When CoPdNi2 (space group Pmm2) (under biaxial strain of +2.4% in the (010) plane, other dimensions fixed) is calculated with DFT (PBE), the electronic DOS in a window of about ±0.2 eV centered on the Fermi energy is 1.465 states/eV per atom, the avg. Fermi velocity vF is 2.030 10⁵ m/s, the spin polarisation of the electronic states near the Fermi level is -79.68 % and the maximum site-projected spin moment is 1.850 μ_B.
When GeTe3S (space group Cm) is calculated with DFT-LDA, the electronic DOS in a window of about ±0.2 eV centered on the Fermi energy is 0.309 states/eV per atom.
When Ba2FeNbO6 (space group P4/mmm) is calculated with DFT (PBEsol), the electronic DOS in a window of about ±0.2 eV centered on the Fermi energy is 0.244 states/eV per atom, the spin polarisation of the electronic states near the Fermi level is -49.48 % and the maximum site-projected spin moment is 3.495 μ_B.
We ran rSCAN on Ta6BSi2 (space group P-62m) and found that its electronic DOS in a window of about ±0.2 eV centered on the Fermi energy is 0.937 states/eV per atom.
We ran DFT (PBEsol) on CsCl-type TiAl and found that its electronic DOS in a window of about ±0.2 eV centered on the Fermi energy is 1.159 states/eV per atom and its avg. Fermi velocity vF is 2.723 10⁵ m/s.
When AgIn (space group P4/mmm) is calculated with DFT (PBEsol), the electronic DOS in a window of about ±0.2 eV centered on the Fermi energy is 0.331 states/eV per atom and the avg. Fermi velocity vF is 11.85 10⁵ m/s.
When Co3NiSi4 (space group R3) (at 1.5 GPa) is calculated with r2SCAN meta-GGA, the electronic DOS in a window of about ±0.2 eV centered on the Fermi energy is 0.373 states/eV per atom.
When Pb2BiNbO6 (space group P4/mmm) is calculated with RPBE, the electronic DOS in a window of about ±0.2 eV centered on the Fermi energy is 0.173 states/eV per atom.
We ran PBE+D3(BJ) on LaGaAs (space group I-4m2) ((100) in-plane biaxial strain of -3%) and found that its electronic DOS in a window of about ±0.2 eV centered on the Fermi energy is 0.318 states/eV per atom, its strain-induced change in total energy is 12.16 meV per atom and its avg. in-plane stress (+ = tension) is -2.825 GPa.
When TaNbNi2Al4 (space group Cm) ((001) in-plane biaxial strain of +2.25%) is calculated with DFT (PBEsol), the electronic DOS in a window of about ±0.2 eV centered on the Fermi energy is 0.778 states/eV per atom, the strain-induced change in total energy is 6.061 meV per atom and the avg. in-plane stress (+ = tension) is 2.914 GPa.
When Co5Cu (space group P-3m1) (+1.6% biaxial strain in the (0001) plane) is calculated with WC, the electronic DOS in a window of about ±0.2 eV centered on the Fermi energy is 1.086 states/eV per atom, the spin polarisation of the electronic states near the Fermi level is -69.61 % and the maximum site-projected spin moment is 1.718 μ_B.
We ran DFT (PBEsol) on LaTi2S4I (space group P4/mmm) (in the YTi2S4I lattice) and found that its electronic DOS in a window of about ±0.2 eV centered on the Fermi energy is 0.483 states/eV per atom.
Experimentally, ZrN (Fm-3m) has a shear modulus of 153 GPa (rock salt, average shear modulus), a Young's modulus of 510 GPa (fcc), a C11 of 471 GPa (rock salt) and a C12 of 88 GPa (rock salt). When cubic ZrN is calculated with DFT (PBE), the electronic DOS in a window of about ±0.2 eV centered on the Fermi energy is 0.331 states/eV per atom, the avg. Fermi velocity vF is 10.23 10⁵ m/s, the arithmetic mean of the Voigt and Reuss shear moduli is 149.5 GPa, the isotropic Young's modulus in the Voigt–Reuss–Hill (VRH) scheme is 373.9 GPa, the C11 is 526.1 GPa and the C12 is 111.8 GPa.
We ran DFT (PBEsol) on MgCdCu2O4 (space group Pm) ([010], [100] shear strain component = +1.2%) and found that its electronic DOS in a window of about ±0.2 eV centered on the Fermi energy is 0.659 states/eV per atom, its spin polarisation of the electronic states near the Fermi level is -3.98 %, its maximum site-projected spin moment is 0.437 μ_B and its τ is 0.270 GPa.
When FeCoNi2 (space group Pmma) (-1.6% biaxial strain in the (001) plane) is calculated with DFT (PBEsol), the electronic DOS in a window of about ±0.2 eV centered on the Fermi energy is 0.709 states/eV per atom, the spin polarisation of the electronic states near the Fermi level is -50.60 %, the maximum site-projected spin moment is 2.660 μ_B and the avg. in-plane stress (+ = tension) is -7.661 GPa.
When Ta2W (space group Fmmm) (+1.5% uniaxial strain along [100], other dimensions held) is calculated with DFT-LDA, the electronic DOS in a window of about ±0.2 eV centered on the Fermi energy is 0.880 states/eV per atom, the avg. Fermi velocity vF is 5.874 10⁵ m/s, the strain-induced change in total energy is 4.487 meV per atom and the σ (uniaxial, tension positive) is 5.637 GPa.
When Sn2CGe (space group Pmm2) is calculated with DFT-LDA (remark: doubtful), the electronic DOS in a window of about ±0.2 eV centered on the Fermi energy is 0.273 states/eV per atom and the avg. Fermi velocity vF is 8.208 10⁵ m/s.
We ran DFT-LDA on La3Ag (space group P63/mmc) and found that its electronic DOS in a window of about ±0.2 eV centered on the Fermi energy is 1.313 states/eV per atom.
We ran DFT-LDA on CrCoNi2B4 (space group Pm) ((001) in-plane biaxial strain of -1.5%) and found that its electronic DOS in a window of about ±0.2 eV centered on the Fermi energy is 0.555 states/eV per atom.
In the lab, Ti (P63/mmc) shows a plasma energy of 2.52 eV (Drude fit by eye to infrared optical constants). When alpha-Ti (space group P63/mmc) is calculated with DFT (PBEsol), the electronic DOS in a window of about ±0.2 eV centered on the Fermi energy is 1.070 states/eV per atom, the avg. Fermi velocity vF is 2.738 10⁵ m/s, the ħω_p (directional average) is 3.954 eV, the intraband plasma energy for polarisation parallel to the basal plane is 3.913 eV, the c-axis Drude plasma frequency is 4.037 eV and the ρ0λ averaged over transport directions is 11.32 10⁻¹⁶ Ω m².
When BaCaNb2O6 (space group P4/mmm) (in the BaSrNb2O6 lattice) is calculated with DFT (PBE), the electronic DOS in a window of about ±0.2 eV centered on the Fermi energy is 0.262 states/eV per atom.
We ran r2SCAN meta-GGA on NbCoCu (space group Imma) (+2.4% uniaxial strain along [001], other dimensions held) and found that its electronic DOS in a window of about ±0.2 eV centered on the Fermi energy is 0.908 states/eV per atom, its spin polarisation of the electronic states near the Fermi level is 2.01 %, its maximum site-projected spin moment is 1.760 μ_B, its strain-induced change in total energy is 5.794 meV per atom and its σ (uniaxial, tension positive) is 5.785 GPa.
When ordered TiS1.5Se0.5 (space group P3m1) is calculated with r2SCAN meta-GGA (remark: doubtful), the electronic DOS in a window of about ±0.2 eV centered on the Fermi energy is 0.144 states/eV per atom.
When Mo6BC3 (space group Amm2) is calculated with DFT (PBEsol), the electronic DOS in a window of about ±0.2 eV centered on the Fermi energy is 0.556 states/eV per atom.
When PdNiGeSi (space group Pm) ([100], [010] shear strain component = +5.4%) is calculated with DFT-LDA, the electronic DOS in a window of about ±0.2 eV centered on the Fermi energy is 0.265 states/eV per atom, the strain-induced change in total energy is 12.55 meV per atom and the τ is 5.479 GPa.
We ran revTPSS on HgNO3 (space group R3m) and found that its electronic DOS in a window of about ±0.2 eV centered on the Fermi energy is 0.240 states/eV per atom.
When InAlNSb (space group Pm) ((001) in-plane biaxial strain of +1.6%) is calculated with PBE+D3(BJ), the electronic DOS in a window of about ±0.2 eV centered on the Fermi energy is 0.280 states/eV per atom, the strain-induced change in total energy is 4.718 meV per atom and the avg. in-plane stress (+ = tension) is 2.358 GPa.
We ran WC on SnCuO2 (space group P4mm) and found that its electronic DOS in a window of about ±0.2 eV centered on the Fermi energy is 0.389 states/eV per atom and its avg. Fermi velocity vF is 3.512 10⁵ m/s.
When HfNi5 (space group F-43m) ([110], [001] shear strain component = +4.5%) is calculated with DFT (PBE) (remark: doubtful: the k-mesh, or the interpolation on it, may be too coarse), the electronic DOS in a window of about ±0.2 eV centered on the Fermi energy is 1.081 states/eV per atom.
When beta-TaRu is calculated with DFT (PBE), the electronic DOS in a window of about ±0.2 eV centered on the Fermi energy is 1.529 states/eV per atom and the avg. Fermi velocity vF is 3.405 10⁵ m/s.
When TaCoAl (space group Cmmm) is calculated with DFT (PBEsol), the electronic DOS in a window of about ±0.2 eV centered on the Fermi energy is 0.792 states/eV per atom.
We ran PBEsol+SOC on TiIr2PtSi4 (space group Pm) (-3% uniaxial strain along [010]) and found that its electronic DOS in a window of about ±0.2 eV centered on the Fermi energy is 0.477 states/eV per atom.